Calculated properties

r²SCAN predicts that Ag2GeHgS2Se2 in C2, #5 has a crystallographic density Dx of 5.99 g/cm³, a ΔE vs. competing phases of 12 meV atom⁻¹ and a cohesive energy of 2.90 eV per atom.

HSE gives magnesium orthogermanate in Fd-3m, #227 a calculated minimum direct band gap of 5.25 eV, a calculated band gap with SOC of 5.24 eV, a crystallographic density Dx of 4.39 g/cm³ and a ΔE vs. competing phases of -14 meV atom⁻¹. When Mg2GeO4 (Fd-3m) is measured, the density is 4.389 g/cm³ (spinel, single crystal, 298 K). When Mg2GeO4 (spinel, Fd-3m) is measured, the optical gap is 5.1 eV (film, spectroscopic ellipsometry).

a hybrid's calculation of manganese's light (HSE06 ΔSCF on r²SCAN+U's structure, scaled to measurement) predicts that CaCu2O2 in I4_1/amd, #141 has a Mn²⁺ photoluminescence (PL) energy of 1.547 eV.

r²SCAN+rVV10 predicts that the (10-11) surface of Na2CO3 in P63/mmc (remark: may be polar) has a surface formation energy of 0.8 J/m2.